First-principles data

formula	symmetry	case	method	remark	result	experiment
La3CoBi	I4/mcm	-	hybrid DFT (HSE06)	doubtful: it includes the strain energy of another functional's geometry	energy of formation -0.45 eV per atom	-
Co2Ni	I41/amd	(001) surface, 5.2 Å film	DFT (r2SCAN)	-	calculated band gap 0.00 eV	-
GeSi5	Amm2	Sn substituting for Ge, 1 in 12	DFT (r2SCAN)	-	substitution energy 0.54 eV	-
CaCuBi	P31m	Bi(Ca)^{×} center, 27-atom supercell, referenced to the pure elements	DFT (r2SCAN)	-	defect formation energy 3.32 eV	-
In6Al7	R-3m	Hg(In) center (16-fold site), substituted fraction x = 1/24	DFT (r2SCAN)	doubtful: the reference from which the result counts may be unsound	substitution energy 0.16 eV	-
Ti2Ge	P4/nmm	Hf substituting for Ti (5-fold site), 1 in 16	DFT-PBEsol	-	lattice constant a 3.666 Å; lattice constant c 7.147 Å; mean distance from the doped site to its 5 nearest neighbours 2.700 Å; change in volume per atom 1.241 %	-
ordered In0.75Al0.25As0.5Sb0.5	P3m1	(11-20) slab, d_slab = 4.4 Å	DFT (LDA)	doubtful: it includes the strain energy of another functional's geometry	surface energy 0.43 J/m²	-
gray tin (Sn)	-	Al(Sn) center, 12.5% Al doping	HSEsol	-	density of states within about 0.4 eV of the Fermi level 0.339 states/eV per atom	-
pyrite-type GeN2	-	S(N) center, substituted fraction x = 1/16	r²SCAN+D3(BJ)	-	calculated widest gap near the Fermi level 1.929 eV; calculated gap between filled and empty levels 0.000 eV	-
SrPuO4	R-3m	(11-20) slab, d_slab = 3.9 Å	DFT-PBEsol	-	ionization potential 3.65 eV	-
Zr6CN	P-31c	-	DFT (r2SCAN)	-	density of states within about 0.4 eV of the Fermi level 0.816 states/eV per atom	-
NbIr2	I4_1/amd	(0 0 1) slab, d_slab = 12.0 Å	v2-sregTM	-	density of states within about 0.2 eV of the Fermi level 0.719 states/eV per atom	-
NbCl2BrI	Immm	S(Cl) center, substituted fraction x = 1/12	r²SCAN+D3(BJ)	-	calculated widest gap near the Fermi level 0.989 eV; calculated gap between filled and empty levels 0.989 eV	-
Hf6C5	R-3m	Va(Hf)^{×} center (site 1 of 3), calculated in a cell of 33 atoms	DFT-PBEsol	-	density of states within about 0.4 eV of the Fermi level 0.349 states/eV per atom	-
ordered W0.625Mo0.375	R32	(10-10) slab, d_slab = 6.1 Å	EAM (force field)	-	surface energy 2.50 J/m²	-
ordered Mg0.25Zn0.75S	P3m1	P(S) center (site 7 of 8), substituted fraction x = 1/24	r²SCAN+D3(BJ)	-	calculated widest gap near the Fermi level 2.331 eV; calculated gap between filled and empty levels 0.000 eV	Mg0.25Zn0.75S (alloy, P63mc): band gap 3.95 eV (film, 300 K, optical transmission)
ScGe2TaO8	I-4	W substituting for Ta, 1 in 4	SOGGA	doubtful: it includes the strain energy of another functional's geometry	substitution energy 3.82 eV	-
ordered CuGaSe0.5Te1.5	C2	Va(Se)^{×} center, calculated in a cell of 32 atoms	DD-RSH-CAM	-	calculated widest gap near the Fermi level 1.089 eV; calculated gap between filled and empty levels 1.089 eV	-
RbCuCl3	I4/mmm	Cl(Cu)^{×} center (4-fold site), 30-atom supercell, referenced to the pure elements	r²SCAN+D3(BJ)-ATM	doubtful: it includes the strain energy of another functional's geometry	defect formation energy 2.17 eV	-
ordered Hf0.8Zr0.2SSe	Cm	-	HSE06+D3	-	calculated band gap 1.37 eV	-
YCoAl2	-	thin film exposing the (001) face, thickness ~14 Å, Ga replacing the outermost Al atoms	hybrid DFT (HSE06)	-	calculated band gap 0.00 eV	-
Ba5Ta4O15	P-3m1	Ru substituting for Ta (3-fold site), 1 in 4	HISS	-	calculated widest gap near the Fermi level 3.714 eV; calculated gap between filled and empty levels 3.714 eV; net spin moment of the cell 3 μB; largest spin moment on one atom 1.657 μB	undoped Ba5Ta4O15 (P-3m1): band gap 3.98 eV (powder, UV-vis diffuse reflectance)
Fe2Co2Pd	I4/mmm	-	DFT (r2SCAN)	-	transverse speed of sound in a polycrystal 3.095 km/s; elastic Debye temperature 447.1 K	-
Cd4S3Te	Cm	-	vdW-DF3-opt1	doubtful: the gap is so narrow that the bands may be inverted	mean electron mass 0.07 electron masses	-
Ta2NbSi3C6	P3m1	Ge(C) center (site 6 of 6), substituted fraction x = 1/24	hybrid DFT (HSE06)	-	substitution energy 3.10 eV	-
Ba4Ag2O	P2_1/m	Va(Ba)^{×} center (14-fold site), calculated in a cell of 28 atoms	HISS	-	density of states within about 0.4 eV of the Fermi level 0.574 states/eV per atom	-
K4PdP2S8	P-1	N(S) center (site 4 of 4), substituted fraction x = 1/16	PBEsol+SOC	-	net spin moment of the cell 0.999 μB; largest spin moment on one atom 0.376 μB; largest orbital moment on one atom, in size 0.026 μB	-
Zr2CuAl5	Pbam	Hf(Zr) center, substituted fraction x = 1/8	MS-PBEl	doubtful: it includes the strain energy of another functional's geometry	substitution energy 0.38 eV	-
PtSnS	Pca21	(100) surface, 12.2 Å film	hybrid DFT (HSE06)	-	calculated smallest direct gap 0.680 eV	-
LaIrCoO6	P312	Ir(i)^{×} center, 27-atom supercell, referenced to the pure elements	DFT-PBEsol	-	defect formation energy 1.08 eV	-
PdNiGe	P-62m	(10-10) slab, d_slab = 21.5 Å	HSE12s	doubtful: it includes the strain energy of another functional's geometry	surface energy 1.62 J/m²	-
Y3As2Bi	P-3m1	(10-10) slab, d_slab = 14.3 Å	DFT-PBEsol	-	density of states within about 0.2 eV of the Fermi level 0.343 states/eV per atom	-